Computed values

Ni<sub>5</sub>Si<sub>3</sub> (P6<sub>3</sub>/mcm, no. 193) was studied in PBEsol+DMFT at 600 K with a fixed double counting, paramagnetic, where its energy gap from paramagnetic DMFT equals 0.0 eV, its m*/m<sub>DFT</sub> from DMFT equals 1.21, its Sommerfeld constant per formula unit calculated within DMFT equals 9.7 mJ/(mol K²), its largest DMFT instantaneous on-site magnetic moment (z component) equals 0.96 μ_B and its largest long-lived local moment of the paramagnet along a single axis from dynamical mean-field theory equals 0.04 μ_B.

Mo<sub>3</sub>CrRh<sub>11</sub>Pt (Amm2, no. 38) (double counting: fixed, bands: r2scan, kelvin: 600) was studied in r2SCAN+DMFT at 600 K with a fixed double counting, paramagnetic, where its energy gap from paramagnetic DMFT equals 0.0 eV, its m*/m<sub>DFT</sub> from DMFT equals 1.39, its largest long-lived local moment of the paramagnet along a single axis from dynamical mean-field theory equals 1.33 μ_B and its largest DMFT instantaneous on-site magnetic moment (z component) equals 2.51 μ_B.

Within r2SCAN+DMFT at 600 K with a fixed double counting, paramagnetic, LiPd<sub>7</sub> (Fm-3m, no. 225) (double counting: fixed, bands: r2scan, kelvin: 600) is found to have an energy gap from paramagnetic DMFT of 0.0 eV, a m*/m<sub>DFT</sub> from DMFT of 1.20, a Sommerfeld constant per formula unit calculated within DMFT of 32.5 mJ/(mol K²), a largest long-lived local moment of the paramagnet along a single axis from dynamical mean-field theory of 0.10 μ_B and a largest DMFT instantaneous on-site magnetic moment (z component) of 0.66 μ_B.

NbFe<sub>6</sub>Al<sub>5</sub> (P2/m, no. 10) (double counting: fixed, bands: pbesol, kelvin: 300) was studied in PBEsol+DMFT at 300 K with a fixed double counting, paramagnetic, where its energy gap from paramagnetic DMFT equals 0.0 eV, its m*/m<sub>DFT</sub> from DMFT equals 2.33, its Sommerfeld constant per formula unit calculated within DMFT equals 78.4 mJ/(mol K²), its largest long-lived local moment of the paramagnet along a single axis from dynamical mean-field theory equals 0.61 μ_B and its largest DMFT instantaneous on-site magnetic moment (z component) equals 1.87 μ_B.

Within r2SCAN+DMFT at 600 K with a fixed double counting, paramagnetic, Ta2VMnFe2Sb3 (P3m1) (double counting: fixed, bands: r2scan, kelvin: 600) is found to have an energy gap from paramagnetic DMFT of 0.0 eV, a largest long-lived local moment of the paramagnet along a single axis from dynamical mean-field theory of 1.17 μ_B and a largest DMFT instantaneous on-site magnetic moment (z component) of 2.18 μ_B.

LuFe<sub>4</sub>Si<sub>2</sub> (Pnnm, no. 58) (double counting: fixed, bands: r2scan, kelvin: 600) was studied in r2SCAN+DMFT at 600 K with a fixed double counting, paramagnetic, where its energy gap from paramagnetic DMFT equals 0.0 eV, its largest long-lived local moment of the paramagnet along a single axis from dynamical mean-field theory equals 1.08 μ_B and its largest DMFT instantaneous on-site magnetic moment (z component) equals 2.01 μ_B.

Mn<sub>3</sub>PtSi<sub>4</sub> (R3, no. 146) (double counting: fixed, bands: r2scan, kelvin: 600) was studied in r2SCAN+DMFT at 600 K with a fixed double counting, paramagnetic, where its energy gap from paramagnetic DMFT equals 0.0 eV, its largest long-lived local moment of the paramagnet along a single axis from dynamical mean-field theory equals 0.48 μ_B and its largest DMFT instantaneous on-site magnetic moment (z component) equals 1.86 μ_B.

CoV2O4 (I41/amd) (double counting: fixed, bands: pbesol, kelvin: 600) was studied in PBEsol+DMFT at 600 K with a fixed double counting, paramagnetic, where its energy gap from paramagnetic DMFT equals 0.0 eV, its largest long-lived local moment of the paramagnet along a single axis from dynamical mean-field theory equals 2.77 μ_B and its largest DMFT instantaneous on-site magnetic moment (z component) equals 2.81 μ_B.

Within PBEsol+DMFT at 600 K with a fixed double counting, paramagnetic, CoSi<sub>2</sub>P<sub>3</sub> (Imm2, no. 44) (double counting: fixed, bands: pbesol, kelvin: 600) is found to have an energy gap from paramagnetic DMFT of 0.0 eV, a m*/m<sub>DFT</sub> from DMFT of 1.40, a Sommerfeld constant per formula unit calculated within DMFT of 9.9 mJ/(mol K²), a largest long-lived local moment of the paramagnet along a single axis from dynamical mean-field theory of 0.35 μ_B and a largest DMFT instantaneous on-site magnetic moment (z component) of 1.38 μ_B.

Within PBEsol+DMFT at 600 K with a fixed double counting, paramagnetic, Co<sub>2</sub>FeSe<sub>3</sub> (R-3c, no. 167) (double counting: fixed, kelvin: 600) is found to have an energy gap from paramagnetic DMFT of 0.0 eV, a long-time local moment from DMFT of 2.60 μ_B and a DMFT instantaneous local magnetic moment of 2.85 μ_B.

chromium diboride (R-3m, no. 166) (u: 5.9, double counting: fixed, bands: r2scan, kelvin: 600) was studied in r2SCAN+DMFT at 600 K with U = 5.9 eV and a fixed double counting, paramagnetic, where its energy gap from paramagnetic DMFT equals 0.0 eV and its m*/m<sub>DFT</sub> from DMFT equals 1.33. Experimentally, CrB2 (P6/mmm) has a band gap of 0 eV (a metal, no gap).

Mo<sub>3</sub>Mn<sub>2</sub>C (I4/mmm, no. 139) was studied in r2SCAN+DMFT at 600 K with a fixed double counting, paramagnetic, where its energy gap from paramagnetic DMFT equals 0.0 eV, its DMFT instantaneous local magnetic moment equals 2.55 μ_B and its long-time local moment from DMFT equals 1.61 μ_B.